crystal & symmetry & case & method & remark & result & lab value \\
\hline
Ni8Al3B & P422, #89 & - & DFT (r2SCAN) & - & average volume per atom 11.1 A^3/atom & - \\
BiGaS3 & P2_1/m, #11 & - & r2SCAN+rVV10 & - & theoretical bandgap 1.62 eV & - \\
RuLiZn2 & P4/mmm, #123 & - & vdW-DF3-opt1 & without LO-TO splitting & highest optical phonon frequency at Γ 400 1/cm & - \\
Ti2NbZn & I4/mmm, #139 & - & DFT-LDA & - & electronic DOS in a window of about ±0.2 eV centered on the Fermi energy 1.056 states/eV per atom; Fermi-surface average of vF 2.817 10⁵ m/s & - \\
Ga2BN2P & Imm2, #44 & uniaxial strain ∥ [001]: +2% & DFT (PBEsol) & - & theoretical bandgap 1.05 eV & - \\
InGaSe2Te & Cm, #8 & - & r2SCAN+D3(BJ) & - & enthalpy of formation -0.54 eV/atom & - \\
Hg4As5P3 & P1, #1 & - & PET-OMat-S (machine-learned potential) & - & polycrystalline transverse sound velocity 1.759 km/s; Debye temperature from elastic wave velocities 194.3 K & - \\
NbWGe2Si2 & C2/m, #12 & - & hybrid DFT (HSE06) & - & enthalpy of formation -0.26 eV/atom & - \\
rocksaline MgMoN2 & - & - & WC & - & theoretical bandgap 0.76 eV & - \\
GeSiC2 & P-6m2, #187 & at 1.5 GPa & PBEsol+D3 & - & theoretical bandgap 0.99 eV & - \\
Ba2NbO4 & I4/mmm, #139 & - & MACE-MPA-0 (machine-learned potential) & - & enthalpy of formation -2.84 eV/atom & - \\
chalcopyrite CuInTe2 & - & -1% (110) biaxial strain & DFT (PBEsol) & doubtful: the gap is so narrow that the bands may be crossed or inverted & theoretical minimum direct band gap 0.047 eV & unstrained CuInTe2 (chalcopyrite, I-42d): band gap 0.95 eV (298 K) \\
SrCaPd2Au8 & Imm2, #44 & - & DFT (PBEsol) & - & crystal density 13.35 g/cm^3; ⟨dNN⟩ 2.813 Å; unit-cell parameter a 5.502 Å; lattice constant b 9.060 Å; c 9.559 Å; average distance from Sr to its 18 nearest neighbors 3.449 Å & - \\
Sn3TeSeI2 & Cm, #8 & - & DFT (PBEsol) & - & average volume per atom 34.6 A^3/atom & - \\
Ta3W4Nb & Pmm2, #25 & - & DFT (PBEsol) & - & average volume per atom 16.9 A^3/atom & - \\
YSeF & P4/nmm & - & DFT (r2SCAN) & - & theoretical minimum direct band gap 1.783 eV & - \\
Rb3AgBr2 & I4/mmm, #139 & - & DFT (PBEsol) & - & Debye temperature from elastic wave velocities 120.9 K & - \\
ZrS2 & R-3m, #166 & - & HSE06+D3(BJ) & - & theoretical bandgap 1.44 eV & ZrS2 (1T, P-3m1): band gap 1.7 eV \\
VS2 & R-3m & -1.6% biaxial strain in the (0001) plane & HSE06+D3(BJ) & - & average volume per atom 15.4 A^3/atom & - \\
Sr2AuP & R-3m, #166 & - & DFT (r2SCAN) & without LO-TO splitting & highest optical phonon frequency at Γ 216 1/cm & - \\
zinc-blende SiC & - & ε_biax = +1.5% in the (110) plane, all other strains zero & hybrid DFT (HSE06) & - & theoretical minimum direct band gap 5.528 eV & unstrained SiC (3C, F-43m): smallest direct gap 6.0 eV (298 K) \\
Sn2O3 & C2/m, #12 & -2% (001) biaxial strain & GW (G0W0 from PBEsol) & - & theoretical minimum direct band gap 2.757 eV & - \\
Sc2InYN4 & R3m, #160 & - & DFT (r2SCAN) & - & average volume per atom 12.5 A^3/atom & - \\
Mo2TiTe6 & C2/m, #12 & - & DFT-LDA & doubtful & electronic DOS in a window of about ±0.2 eV centered on the Fermi energy 0.439 states/eV per atom & - \\